Computed values

| compound | symmetry | system | method | V_atom (PBE+MBD-FI) [Å³ per atom] | energy of exfoliation from PBE with the MBD-FI many-body dispersion correction [meV Å⁻²] | experiment |
|---|---|---|---|---|---|---|
| YOCl | R-3m | scheme: MBD-FI, parts: layers | PBE+MBD-FI | 18.99 | 12.0 | YOCl (P4/nmm): volume = 16.75 Å³/atom (diffraction) |